monoclinic BiSbS₃ (Cm) by HSE06@PBE → calculated band gap Eg 1.52 eV
trigonal HfO₂ (P-3m1), free-standing 2D crystal, 2 layers by LDA → cleaving energy 0.10 J/m²
InSbSe₃, free-standing 2D crystal by PBEsol (remark: doubtful) → electron affinity (EA) 5.12 eV
tetragonal In₄Sn₃Pb (I-42m) by rev-vdW-DF2 (remark: doubtful: it includes the strain energy of another functional's geometry) → heat of formation 0.09 eV/atom
monoclinic ordered HfSe₁.₅S₀.₅ (Cm), free-standing 2D crystal, 1 layer by PET-OMat-S+D3(BJ) (machine-learned potential) → heat of formation -1.33 eV/atom
cubic ordered AlSb₀.₂₅As₀.₇₅ (P-43m) by LAK → B0 66 GPa
NaZnSb, (100) surface slab, about 9 Å thick, with Hg for the outermost Zn by HSEsol → electron affinity (EA) 3.47 eV
PdTe2 (P-3m1) by PBEsol → atomic volume 23.9 Å³ per atom; vs experimental value: volume 23.90 Å³/atom (113 K, diffraction)
monoclinic NaReO₄ (C2/c), neutral Na vacancy (V_Na), 24-atom cell, from the pure elements by PBEsol (remark: doubtful: it relaxed to a cell whose proportions differ from the given one's by over 8%) → formation energy E_f 5.66 eV
Pt2GeSi (Pmn21) by PBE → atomic volume 16.1 Å³ per atom
hexagonal Li₂AuP (P6₃/mmc) by PBEsol (remark: doubtful: it includes the strain energy of another functional's geometry) → heat of formation -0.60 eV/atom
orthorhombic HfTiN (Cmmm) by PBEsol → min. optical phonon freq. at Γ (imag. as negative) 59.55 cm-1
Pb2SnS2Se (P3m1), (11-20) surface, 4.3 Å film by LDA → calculated lowest direct band-gap energy E_dir 1.476 eV
orthorhombic Sb₂Se₃ (Pnma), free-standing 2D crystal, 2 layers by MACE-MPA-0+D3(BJ) (machine-learned potential) → cleaving energy 0.50 J/m²
rhombohedral BaCeO₂F₂ (R3m) by PBE (remark: without LO-TO splitting) → ω_max(Γ) 563 cm-1
GeSiO4 (Cmmm) by HSE06@PBE → calculated band gap Eg 5.18 eV
hexagonal YSeH (P-6m2), neutral Y vacancy (V_Y), 24-atom cell, from the pure elements by PBE → formation energy E_f 8.80 eV
WS2 (P63/mmc) by HSE06 → calculated largest gap near EF 1.501 eV, calculated occupied-unoccupied gap 1.501 eV; vs experimental value: band gap 1.4 eV (layered van der Waals crystal, 300 K, ionic liquid-gated ambipolar transistor transfer curves)
MoW3Pt6Au6 (I4mm) by MACE-MPA-0 (machine-learned potential) → B0 199 GPa
HfPtSi (Pnma), (010) surface, 7.7 Å film by PBEsol → surface energy σ 2.54 J/m²
orthorhombic PdPt₅Ge₃ (Amm2), (010) surface, 17.3 Å film by PBEsol → WF 5.06 eV
marcasite-type RuSb₂, neutral Ru-on-Sb antisite defect (Ru_Sb), under +0.8% of biaxial strain in the (001) plane, 24-atom cell, Ru-rich by PET-OMat-S (machine-learned potential) → formation energy E_f 2.71 eV
diaspore-type ScHO₂, (010) surface, 4.9 Å film by PBE → calculated lowest direct band-gap energy E_dir 3.469 eV
TaAs (I41md), (100) surface, 8.7 Å film by PET-OMat-S (machine-learned potential) → surface energy σ 2.23 J/m²
monoclinic SnGeSeTe (Cm), (010) surface, 10.4 Å film by HSE06 → electron affinity (EA) 3.93 eV
rhombohedral LiAlPI (R3m) by r²SCAN+D3(BJ) (remark: doubtful: it includes the strain energy of another functional's geometry) → heat of formation -0.25 eV/atom
Pd5PtGa2 (I4/mmm) by vdW-DF-C09 (remark: doubtful) → density of states within about 0.4 eV of the Fermi energy 0.737 states/eV per atom
monoclinic Ga₅AlP₆ (Pm), neutral Ga interstitial (Gaᵢ), 24-atom cell by PBE+D3(BJ) → calculated occupied-unoccupied gap 0.000 eV
cubic ordered Mg₀.₂₅Cd₀.₇₅F₂ (Pm-3m) by PBEsol → atomic volume 12.3 Å³ per atom
W3S5Se (Cm), sheet, 1 layer by HSE06@PBE (remark: doubtful) → electron affinity (EA) 3.29 eV
trigonal Zr₂NbN₃ (P-3m1), O substitutional on N (O_N) (next to 6 Zr), 1 in 12 by PBEsol → unit cell dimension a 3.180 angstrom, lattice parameter c 7.769 angstrom, mean dopant-site bond length (CN = 6) 2.328 angstrom, change in average atomic volume 0.067 %
hexagonal CsCdBr₃, (10-10) surface, 13.2 Å film by r2SCAN → electron affinity (EA) 2.35 eV